We ran PET-OMat-S (machine-learned potential) on cubic SrLaIr4 (#216) (remark: without LO-TO splitting) and found that its ω_max(Γ) is 180 cm^-1. When orthorhombic TaSi (#63) is calculated with GGA-PBEsol (remark: without LO-TO splitting), the ω_max(Γ) is 463 cm^-1. We ran rVV10 on trigonal HfSn4Se9Te (#156) (in the HfPt4Se9Te lattice) (remark: without LO-TO splitting) and found that its ω_max(Γ) is 245 cm^-1. We ran HSE06 hybrid DFT on trigonal BaMn2Bi2 (#164) (remark: not the ground state; without LO-TO splitting) and found that its ω_max(Γ) is 164 cm^-1. When rhombohedral ScCuSe2 (#166) is calculated with PET-MAD-S 1.6 (machine-learned potential) (remark: without LO-TO splitting), the ω_max(Γ) is 321 cm^-1. When rhombohedral vanadium diboride (#166) (under uniaxial strain of +1.6% in the [0001] direction) is calculated with HSE06 hybrid DFT (remark: without LO-TO splitting), the ω_max(Γ) is 1007 cm^-1. When Al5PAs2Sb2 (Imm2) is calculated with GGA-PBEsol (remark: without LO-TO splitting), the ω_max(Γ) is 414 cm^-1. We ran r2SCAN meta-GGA on rhombohedral Ge4SSe3 (#166) (remark: without LO-TO splitting) and found that its ω_max(Γ) is 226 cm^-1. We ran HSE06 hybrid DFT on HfTaNb (I4mm) (remark: without LO-TO splitting) and found that its ω_max(Γ) is 190 cm^-1. We ran MACE-MPA-0 (machine-learned potential) on hexagonal GdCuO2 (#194) ((0001) in-plane biaxial strain of -1%) (remark: without LO-TO splitting) and found that its ω_max(Γ) is 694 cm^-1. We ran r2SCAN meta-GGA on monoclinic HgTl2PbCl4 (#12) ((100) in-plane biaxial strain of -3%) (remark: without LO-TO splitting) and found that its ω_max(Γ) is 202 cm^-1. We ran GGA-PBEsol on hexagonal SrAgP (#187) (remark: without LO-TO splitting) and found that its ω_max(Γ) is 254 cm^-1. We ran r2SCAN meta-GGA on orthorhombic MgTa2S6 (#44) (remark: without LO-TO splitting) and found that its ω_max(Γ) is 474 cm^-1. We ran r2SCAN meta-GGA on trigonal Ca2PbS3 (#164) (remark: without LO-TO splitting) and found that its ω_max(Γ) is 305 cm^-1. When tetragonal TaCo2B2 (#139) ((110) in-plane biaxial strain of -1.5%) is calculated with GGA-PBEsol (remark: without LO-TO splitting), the ω_max(Γ) is 720 cm^-1. We ran PET-OMat-S (machine-learned potential) on rhombohedral InSbSnS (#160) (remark: without LO-TO splitting) and found that its ω_max(Γ) is 226 cm^-1. When cubic Ca4Sc6O13 (#217) is calculated with rigid-ion Morse (force field) (remark: without LO-TO splitting), the ω_max(Γ) is 776 cm^-1. We ran GGA-PBEsol on tetragonal HgZn3S4 (#115) (remark: without LO-TO splitting) and found that its ω_max(Γ) is 320 cm^-1. We ran HSE06 hybrid DFT on Rb2TaCl3F (Immm) (remark: without LO-TO splitting) and found that its ω_max(Γ) is 374 cm^-1. When tetragonal zirconium(IV) oxide (#137) is calculated with r2SCAN meta-GGA (remark: without LO-TO splitting), the ω_max(Γ) is 648 cm^-1. Experimentally, it has a highest zone-centre phonon of 648 cm⁻¹ (tetragonal, powder, Raman spectroscopy). When rhombohedral Mo2AlC (#166) is calculated with GGA-PBEsol (remark: without LO-TO splitting), the ω_max(Γ) is 655 cm^-1. We ran WC on cubic Zr3TiC (#221) (remark: without LO-TO splitting) and found that its ω_max(Γ) is 552 cm^-1. We ran GGA-PBEsol on rhombohedral Sn5C2Ge3 (#160) (P = 4 GPa) (remark: without LO-TO splitting) and found that its ω_max(Γ) is 562 cm^-1. When InAlN2 (P3m1) (at 4 GPa) is calculated with r2SCAN meta-GGA (remark: without LO-TO splitting), the ω_max(Γ) is 750 cm^-1. We ran r2SCAN meta-GGA on trigonal SnSi5C6 (#156) ((0001) in-plane biaxial strain of -2.4%) (remark: without LO-TO splitting) and found that its ω_max(Γ) is 970 cm^-1. When Pt5SnSb (P4/mmm) is calculated with GGA-PBEsol (remark: without LO-TO splitting), the ω_max(Γ) is 204 cm^-1. When orthorhombic RhGeO4 (#65) (under uniaxial strain of +2% in the [010] direction) is calculated with MACE-MPA-0 (machine-learned potential) (remark: without LO-TO splitting), the ω_max(Γ) is 650 cm^-1. When trigonal AlSiTe3 (#162) is calculated with optPBE-vdW (remark: without LO-TO splitting), the ω_max(Γ) is 481 cm^-1. When tetragonal MgZnO2 (#123) is calculated with GGA-PBEsol (remark: without LO-TO splitting), the ω_max(Γ) is 497 cm^-1. We ran GGA-PBEsol on TiV2Cr (P4/mmm) (remark: without LO-TO splitting) and found that its ω_max(Γ) is 281 cm^-1. When Pt2AgAu5 (I4/mmm) is calculated with PET-OMAD-S (machine-learned potential) (remark: without LO-TO splitting), the ω_max(Γ) is 176 cm^-1. When PdAuIn2 (P-3m1) (+3% biaxial strain in the (0001) plane) is calculated with GGA-PBEsol (remark: without LO-TO splitting), the ω_max(Γ) is 208 cm^-1.